vulcanite (CuTe)
functional: PBE+D3(BJ)
heat of formation: -0.02 eV per atom
observed: formation enthalpy = -23.5 kJ/mol (give or take 0.016, at 298 K, from the electromotive force of cells)

Hf2ZrSTe5 in Cm
functional: r²SCAN+rVV10
theoretical bandgap: 0.00 eV

BiSb₃Se₂Te₄ in R3m, rhombohedral, magnesium atom occupying an antimony lattice site (Mg_Sb) (site 2 of 3), 16.7% Mg
functional: LAK
theoretical energy gap between occupied and unoccupied states: 0.000 eV

CoFe in Imma
functional: MACE-MPA-0 (machine-learned potential)
V/N: 11.6 Å³/atom
observed: CoFe (Pm-3m): volume = 11.66 Å³/atom (diffraction)

Cl₄HfN₄Ti₃ in Cmm2, orthorhombic, sheet, 2 layers
functional: LDA
theoretical bandgap: 0.45 eV

AsP₃Sc₄ in Pm-3m, cubic
functional: GGA-PBEsol
bulk modulus: 102 GPa

AgCl (silver chloride) in R-3m, rhombohedral, cadmium atom occupying a silver lattice site (Cd_Ag), under +2.4% of biaxial strain in the (111) plane, 6.25% Cd
functional: GGA-PBEsol
lattice constant a: 3.942 Å
c lattice constant: 9.158 Å
mean dopant-site bond length (CN = 6): 2.691 Å
per-atom volume change ΔV/V0: 1.322 %

Ce₃HfO₈ (cerium hafnium oxide) in Pm-3m, cubic
functional: r²SCAN
V/N: 12.7 Å³/atom